crystal; symmetry; case; measured; method; remark; result
inverse perovskite Ti3InN; -; (001) in-plane biaxial strain of +2%; -; GGA-PBEsol; -; cell volume per atom 15 Å3/atom
PdN2F14; I4/m; (001) in-plane biaxial strain of +4.5%; -; rev-vdW-DF2; -; cell volume per atom 14 Å3/atom
FeSbO4; C2; -; -; LC-ωPBE; -; computed bandgap 9.7 eV
Cs2LiCrH6; P-3m1; on the lattice of Rb2LiCrH6; -; HSE; -; highest spin moment of any atom 2.984 μ_B
TaFe2P2; P-3m1; -; -; HSE; -; computed bandgap 0.0 eV
Cd5HgO6; C2/m; +1.6% (001) biaxial strain, out-of-plane dimension fixed; -; GGA-PBEsol; -; computed bandgap 0.0 eV
Rb2AgTlF6; Fm-3m; -; -; r²SCAN; -; "unit-cell edge length a 9.034 Å; crystallographic density Dx 5.380 g/cc; average nearest-neighbor distance 2.398 Å"
HfPdRuGa; F-43m; -; -; HSE; -; ΔEf -0.8 eV per atom
C4N5S3; P-1; at 1 GPa; C4N5S3 (P-1) at ambient pressure: volume = 14.26 Å³/atom (293 K, diffraction); r²SCAN+D3(BJ)-ATM; -; cell volume per atom 13 Å3/atom
NaZn2AlSe4; Ama2; -; -; N12; doubtful; hole effective mass (harmonic mean over directions) 0.778 m0
Ni2AgCu2Al5; C2/m; -; -; EAM (force field); doubtful: it relaxed to a cell whose proportions differ from the given one's by over 8%; cell volume per atom 16 Å3/atom
LiSr2AgP2; P-6m2; -; -; GGA-PBEsol; doubtful; static dielectric constant ε0 24
Rb2Hg3Ti2S8; P-1; -; -; AM05; doubtful: it includes the strain energy of another functional's geometry; ΔEf -0.9 eV per atom
Ta5VSi4; P4/m; -; -; optPBE-vdW; -; cell volume per atom 16 Å3/atom
Ta11W; Cmmm; -; -; N12; -; near-Fermi-level density of states (DOS, window half-width ≈ 0.4 eV) 1.198 states/eV per atom
Cd5SSeTe3; R3m; ordered R3m structure with 29% unlike-atom pairs; -; GGA-PBEsol; -; energy per atom referenced to the R3m-ordered phase with 14% unlike pairs 1.067 meV per atom